Simulation summary

| Compound | Space group | Functional | Remark | ΔEf [eV atom⁻¹] | observed |
|---|---|---|---|---|---|
| Zn2AlBiO6 | No. 146 | SevenNet-l3i5 (machine-learned potential) | - | -1.55 | - |
| LiIrSe2 | No. 166 | RPA@r²SCAN | - | -0.67 | - |
| TlK4CuO2S | No. 123 | r²SCAN+D3(BJ) | doubtful: it includes the strain energy of another functional's geometry | -1.06 | - |
| AuBe5-type ZrNi5 | No. 216 | DFT-PBEsol | - | -0.34 | formation enthalpy = -209.9 kJ/mol (powder, calorimetry) |
| LuScSe2O6F2 | No. 6 | SevenNet-0 (machine-learned potential) | - | -2.39 | - |
| Mg3Nb2O8 | No. 12 | DFT-HSE06 | - | -2.80 | - |
| Li2ThPbSe4 | No. 10 | PET-MAD-S 1.6 (machine-learned potential) | - | -1.47 | - |
| Cu3AsTe2Se2 | No. 5 | DFT-r2SCAN | - | -0.12 | - |
| Pb3CdSe3Te | R3m | SCAN+rVV10 | doubtful: it includes the strain energy of another functional's geometry | -0.50 | - |
| LuAlB2O6 | No. 148 | r²SCAN+D3(BJ)-ATM | doubtful: it includes the strain energy of another functional's geometry | -3.18 | - |
| SbGaS3 | No. 161 | DFT-r2SCAN | - | -0.42 | - |
| HfZrIn | No. 107 | r²SCAN+SOC | - | -0.26 | - |